{"compound": "Ge2Ga2Te5", "space_group": "P-3m1", "system": "+1.6% biaxial strain in the (0001) plane, other dimensions held", "method": "rev-vdW-DF2", "avg. NN distance rNN [Å]": 2.864, "shortest Ge nearest-neighbour distance [Å]": 2.922, "distance from Ge to its farthest first-shell neighbor [Å]": 2.999}
{"compound": "S (sulfur)", "space_group": "No. 154", "system": "-0.75% (0001) biaxial strain", "expt.": "unstrained S (Fddd): volume 25.76 Å³/atom (298 K, diffraction)", "method": "PBEsol+D3", "mean atomic volume [Å³ per atom]": 21.3}
{"compound": "fcc platinum", "method": "WC", "DOS within ~0.2 eV of EF [states/eV per atom]": 1.900, "average Fermi velocity [10⁵ m/s]": 4.103}
{"compound": "YAlN2", "space_group": "No. 123", "method": "PBEsol", "remark": "without LO-TO splitting", "top zone-centre optical mode [cm-1]": 610}
{"compound": "HgO (mercuric oxide)", "space_group": "No. 154", "method": "SevenNet-l3i5 (machine-learned potential)", "remark": "doubtful: it includes the strain energy of another functional's geometry", "structural energy difference relative to the Pnma form [meV/atom]": 4.54}
{"compound": "Cu6In3Al2GaO12", "space_group": "No. 162", "system": "+1% (0001) biaxial strain", "method": "PBE", "mean atomic volume [Å³ per atom]": 12.5}
{"compound": "ordered AuCl0.5I0.5", "space_group": "No. 166", "method": "PET-OMat-S (machine-learned potential)", "wavenumber of the lowest-lying optical phonon at the Brillouin zone centre (negative if imaginary) [cm-1]": -87.90}
{"compound": "Ba3NiGaO6", "space_group": "No. 167", "method": "PBE+U", "mean atomic volume [Å³ per atom]": 15.1}
{"compound": "ReWS4", "space_group": "No. 187", "system": "in the TaWS4 lattice", "method": "PBE+D3(BJ)", "net magnetization [μB per atom]": 0.09}
{"compound": "FeCo2Ni", "space_group": "No. 123", "method": "r²SCAN", "net magnetization [μB per atom]": 1.74}
{"compound": "Mg2SnSiP4", "space_group": "C2", "method": "PBE", "mean first-shell distance at the P site [Å]": 2.357}
{"compound": "TlReS4", "space_group": "No. 141", "method": "PBEsol", "orientationally averaged effective hole mass (harmonic average) [mₑ]": 0.773}
{"compound": "Cd3S2Te", "space_group": "No. 156", "system": "-2% (0001) biaxial strain", "method": "PBE", "remark": "without LO-TO splitting", "top zone-centre optical mode [cm-1]": 278}
{"compound": "cubic strontium titanate", "expt.": "highest zone-centre phonon 544 cm⁻¹ (cubic perovskite, single crystal, 300 K, infrared ellipsometry)", "method": "PET-MAD-S 1.6 (machine-learned potential)", "remark": "without LO-TO splitting", "top zone-centre optical mode [cm-1]": 522}
{"compound": "AgInCl4", "space_group": "No. 12", "method": "PET-OMAD-S+D3(BJ) (machine-learned potential)", "K0 [GPa]": 23}
{"compound": "RbF (rubidium fluoride)", "space_group": "No. 225", "system": "+1% [110] uniaxial strain", "expt.": "unstrained RbF (Fm-3m): band gap 10.3 eV", "method": "GW (G0W0@PBE)", "calculated band gap [eV]": 9.28}